Computed values

Crystal  Space group  System  Method  Calculated band-gap energy [eV]  measured
ThOSe  P4/nmm  on the r2SCAN structure  mBJ  1.4  band gap = 1.65 eV (single crystal, single-crystal optical absorption)